Simulation summary

crystal & space group & case & experimental value & functional & remark & result \\
\hline
Zn₃Cd₂Mg₃O₈ & No. 8 & nitrogen substituting for oxygen (N(O)) (site 4 of 8), 1 in 16 & - & M05-2X & doubtful: the step to a band edge, which was taken from another method's bands, may not hold here & calculated largest gap near E_F 5.205 eV; calculated electronic gap between occupied and empty levels 5.205 eV \\
BaH2Ni3V2O10 & R-3m & Au substituting for Ni, 1 in 6 & - & DFT-HSE06 & not the ground state; doubtful & calculated largest gap near E_F 1.567 eV; calculated electronic gap between occupied and empty levels 1.567 eV; net spin magnetisation per cell 9.001 μ_B; max. atomic spin moment m_s 1.713 μ_B \\
orthorhombic lanthanum indate & - & - & - & DFT-HSE06 & - & calculated largest gap near E_F 4.326 eV; calculated electronic gap between occupied and empty levels 4.326 eV \\
FeLa₂LiO₆ & No. 148 & beryllium substituting for iron (Be(Fe)), 1 in 4 & - & DFT-HSE06 & not the ground state & calculated largest gap near E_F 2.115 eV; calculated electronic gap between occupied and empty levels 2.115 eV; net spin magnetisation per cell 8 μ_B; max. atomic spin moment m_s 2.743 μ_B \\
ordered InSe₀.₇₅S₀.₂₅ & No. 44 & neutral antisite sulfur on the selenium sublattice (S(Se)) (site 1 of 3), 32-atom cell & - & r²SCAN+rVV10 & - & calculated largest gap near E_F 0.886 eV; calculated electronic gap between occupied and empty levels 0.886 eV \\
Ti₂MgCaO₆ & No. 146 & neutral oxygen vacancy (V(O)) (4-fold site), 40-atom cell & - & DFT-PBEsol & - & calculated largest gap near E_F 2.828 eV; calculated electronic gap between occupied and empty levels 0.572 eV \\
TlHgCsCl₆ & No. 149 & - & - & HISS & - & calculated largest gap near E_F 3.843 eV; calculated electronic gap between occupied and empty levels 3.843 eV \\
Ta₂Zn₃O₈ & No. 15 & mercury substituting for zinc (Hg(Zn)) (site 2 of 2), 1 in 6 & undoped Ta2Zn3O8 (C2/c): band gap = 4.5 eV (powder, UV-Vis diffuse reflectance) & DFT-PBEsol & - & calculated largest gap near E_F 2.861 eV; calculated electronic gap between occupied and empty levels 2.861 eV \\
BaSbSe₂F & No. 14 & - & - & HSE06+D3(BJ) & - & calculated largest gap near E_F 1.966 eV; calculated electronic gap between occupied and empty levels 1.966 eV \\
Al₃Ga₄P₃As₄ & No. 44 & neutral antisite arsenic on the phosphorus sublattice (As(P)) (site 3 of 3), 28-atom cell & - & DFT-PBEsol & - & calculated largest gap near E_F 1.187 eV; calculated electronic gap between occupied and empty levels 1.187 eV \\
In2Al2As3Sb & Pmm2 & - & - & DFT-HSE06 & - & calculated largest gap near E_F 1.006 eV; calculated electronic gap between occupied and empty levels 1.006 eV \\
Tl2CO3 & C2/m & neutral O vacancy (site 2 of 2), 36-atom cell & - & DD-r²SCANH & - & calculated largest gap near E_F 3.001 eV; calculated electronic gap between occupied and empty levels 3.001 eV \\